{"formula": "tetragonal B2S", "sg": "I41/amd", "xc": "DFT-r2SCAN", "formation energy per atom [eV/atom]": -0.2}
{"formula": "orthorhombic TiIrF5", "sg": "Cmmm", "xc": "r2SCAN+U+rVV10", "formation energy per atom [eV/atom]": -2.7}
{"formula": "Ti3MoMn6Al2", "sg": "P3m1", "xc": "DFT-r2SCAN", "formation energy per atom [eV/atom]": -0.2}
{"formula": "PtGa2Sn2", "sg": "C2/c", "case": "no spin", "xc": "DFT-r2SCAN", "formation energy per atom [eV/atom]": -0.3}
{"formula": "monoclinic Ba3YN3", "sg": "C2/m", "xc": "DFT-r2SCAN", "formation energy per atom [eV/atom]": -0.9}
{"formula": "orthorhombic CuGaP", "sg": "Imm2", "xc": "r2SCAN+rVV10", "formation energy per atom [eV/atom]": -0.3}
{"formula": "CdI2-type silicon disulfide", "xc": "r2SCAN+rVV10", "formation energy per atom [eV/atom]": -0.7, "measured": "SiS2 (Ibam): formation enthalpy = -250 kJ/mol (298 K, thermochemical tables)"}
{"formula": "VCu", "sg": "P21/m", "case": "no spin", "xc": "DFT-r2SCAN", "formation energy per atom [eV/atom]": 0.0}
{"formula": "Bi2SO5", "sg": "Cc", "xc": "r2SCAN+rVV10", "formation energy per atom [eV/atom]": -1.5}
{"formula": "Ti3Co2GeC3", "sg": "P4/mmm", "xc": "DFT-r2SCAN", "formation energy per atom [eV/atom]": -0.6}
{"formula": "tetragonal AgMgZnInTe4", "sg": "I-4", "xc": "r2SCAN+rVV10", "formation energy per atom [eV/atom]": -0.5}
{"formula": "rhombohedral TiNb2O5", "sg": "R-3", "xc": "r2SCAN+U", "formation energy per atom [eV/atom]": -2.9}
{"formula": "triclinic Au5SbS4", "sg": "P-1", "xc": "r2SCAN+rVV10", "formation energy per atom [eV/atom]": -0.1}
{"formula": "triclinic Y3NiHfN5", "sg": "P-1", "xc": "DFT-r2SCAN", "formation energy per atom [eV/atom]": -1.6}
{"formula": "orthorhombic PbCuO2", "sg": "Imma", "xc": "SCAN", "formation energy per atom [eV/atom]": -0.9}
{"formula": "orthorhombic vanadium arsenide", "sg": "Cmcm", "xc": "DFT-r2SCAN", "formation energy per atom [eV/atom]": -0.7}
{"formula": "monoclinic Co2GeO5", "sg": "C2/c", "xc": "r2SCAN+U", "formation energy per atom [eV/atom]": -1.4}
{"formula": "tetragonal SrSc2O2", "sg": "I4/mmm", "xc": "DFT-r2SCAN", "formation energy per atom [eV/atom]": -2.5}
{"formula": "monoclinic FeZrO4", "sg": "P21/c", "xc": "r2SCAN+U", "formation energy per atom [eV/atom]": -2.5}
{"formula": "Pt2O3", "sg": "Cmmm", "xc": "DFT-r2SCAN", "formation energy per atom [eV/atom]": -0.5}
{"formula": "orthorhombic BaTa2Se2S2", "sg": "Pmm2", "xc": "r2SCAN+rVV10", "formation energy per atom [eV/atom]": -1.5}
{"formula": "rhombohedral Ta2MoFe6", "sg": "R-3m", "xc": "DFT-PBEsol", "formation energy per atom [eV/atom]": -0.2}
{"formula": "trigonal Cu4CrSe5", "sg": "P-3m1", "xc": "r2SCAN+rVV10", "formation energy per atom [eV/atom]": -0.3}
{"formula": "monoclinic BiZn23Fe3O30", "sg": "Cm", "xc": "r2SCAN+U", "formation energy per atom [eV/atom]": -1.6}